formula, symmetry, case, theory, remark, result, measured
Ca3AlO, No. 221, "tantalum-on-calcium substitution (Ta_Ca), 1 in every 24 substituted", PBEsol, doubtful, electronic density of states near the Fermi level (within about 0.4 eV) 0.473 states/eV per atom, -
EuFeO3, No. 62, -, HISS, not the ground state, maximum local spin moment 5.969 μ_B, -
KScSe2, No. 160, "(11-20) facet, 9.8 Å thin film", PBEsol, -, E_surf 0.55 J m⁻², -
GaAl2As3, No. 36, "neutral gallium vacancy defect (Vac_Ga), 72-atom cell, μ_i = μ_i(pure element)", LDA, doubtful: it includes the strain energy of another functional's geometry, formation energy E_f 3.94 eV, -
HfPtTe4, No. 164, -, rev-vdW-DF2, doubtful, electronic density of states near the Fermi level (within about 0.4 eV) 0.255 states/eV per atom, -
Nb2WMoC4, P3m1, "(11-20) surface, 4.4 Å film", HSE06, -, electronic density of states near the Fermi level (within about 0.2 eV) 0.302 states/eV per atom, -
Cd4HgS2Se3, No. 8, -, CAM-B3LYP, doubtful: it includes the strain energy of another functional's geometry, mixing enthalpy with respect to Cm Cd5S2Se3 and Cm Hg5S2Se3 24.31 meV atom⁻¹, -
Cu4ScInAl2S4Se4, No. 5, -, PET-OMat-S (machine-learned potential), -, compression modulus 66 GPa, -
Sc6Ag5Bi, No. 71, "neutral silver vacancy defect (Vac_Ag) (site 1 of 3), supercell of 24 atoms", r2SCAN+SOC, -, electronic density of states near the Fermi level (within about 0.4 eV) 0.917 states/eV per atom, -
Fe5CoPt4, Pmmm, -, r2SCAN, -, lowest Γ-point phonon frequency excluding acoustic modes (imaginary reported as negative) 36.62 cm⁻¹, -
YIrZn, No. 63, "neutral iridium vacancy defect (Vac_Ir), 36-atom cell, μ_i = μ_i(pure element)", PET-MAD-S 1.6 (machine-learned potential), -, formation energy E_f 1.89 eV, -
As2Se3, No. 12, "titanium-on-arsenic substitution (Ti_As) (3-fold site), 1 in every 12 substituted", LDA, doubtful: it includes the strain energy of another functional's geometry, ΔE_sub -1.72 eV, -
HfZrPtS6, P3m1, -, HSE06+D3(BJ), -, theoretical largest E_g near the Fermi energy 1.252 eV; theoretical energy of the lowest unoccupied state relative to the highest occupied state 1.252 eV, -
hexagonal LaBr3, -, -, r2SCAN+rVV10, -, theoretical largest E_g near the Fermi energy 3.557 eV; theoretical energy of the lowest unoccupied state relative to the highest occupied state 3.557 eV, band gap 5.9 eV
PtNi2, -, "(010)-cut slab, ≈11-Å-thick layer", LDA, -, magnetic moment per atom 0.58 Bohr magnetons per atom, -
Mg2Cd2ZnS5, No. 8, "(010) facet, 8.0 Å thin film", PBEsol+D3, -, valence band maximum below the vacuum level 6.09 eV, -
Z-phase TaCrN, -, "(100) facet, 7.5 Å thin film", PET-OMat-S (machine-learned potential), -, E_surf 2.89 J m⁻², -
ScIn2GaN4, No. 12, "(010) facet, 6.4 Å thin film", AM05, doubtful: it includes the strain energy of another functional's geometry, E_surf 1.82 J m⁻², -
Mn2Fe5Co, No. 107, "(100) facet, 7.9 Å thin film", HSE06, -, theoretical energy gap 0.00 eV, -
ScInSe2, No. 166, -, HSE06, -, average volume per atom 25.6 Å^3/atom, -
Ca2PdH4, No. 139, -, OFR2, -, theoretical largest E_g near the Fermi energy 0.368 eV; theoretical energy of the lowest unoccupied state relative to the highest occupied state 0.368 eV, -
Zr2AgIn, No. 123, -, mBEEF, -, electronic density of states near the Fermi level (within about 0.4 eV) 0.765 states/eV per atom, -
MgZrIrIn, No. 216, "(110) facet, 6.9 Å thin film", r2SCAN, -, E_surf 1.50 J m⁻², -
MgSc3Zn, No. 63, "(110) facet, 9.1 Å thin film", HSE06, -, electronic density of states near the Fermi level (within about 0.2 eV) 0.624 states/eV per atom, -
Rb5Cl4I, No. 12, "(100) facet, 13.6 Å thin film", PBEsol, -, theoretical energy gap 3.30 eV, -
Cu2HgSnS2Se2, No. 1, -, PBEsol, -, formation energy -0.28 eV atom⁻¹, -
Sn2InSbTe5, No. 36, -, rVV10, -, average volume per atom 34.5 Å^3/atom, -
Zr2GaC, No. 166, "(11-20) facet, 8.2 Å thin film", PBEsol, -, electronic density of states near the Fermi level (within about 0.2 eV) 0.683 states/eV per atom, -
Cu10In5B5Se18Br2, No. 1, near configuration, LDA, doubtful: it includes the strain energy of another functional's geometry, pair interaction energy (negative = attractive) -0.639 eV, -
FeNiAs, No. 157, -, PBEsol, not the ground state, electronic density of states near the Fermi level (within about 0.4 eV) 0.804 states/eV per atom; spin polarisation near the Fermi level -51.45 %; maximum local spin moment 1.536 μ_B, -
Chevrel-phase Mo3Te4, -, "nitrogen-on-tellurium substitution (N_Te) (3-fold site), 1 in every 16 substituted", PET-OMAD-S (machine-learned potential), -, ΔE_sub 0.91 eV, -
Mg3MnO4, No. 65, "neutral magnesium vacancy defect (Vac_Mg) (site 2 of 2), supercell of 32 atoms", r2SCAN, -, net magnetic moment of the simulation cell (spin only) 0.000 μ_B; maximum local spin moment 4.258 μ_B, -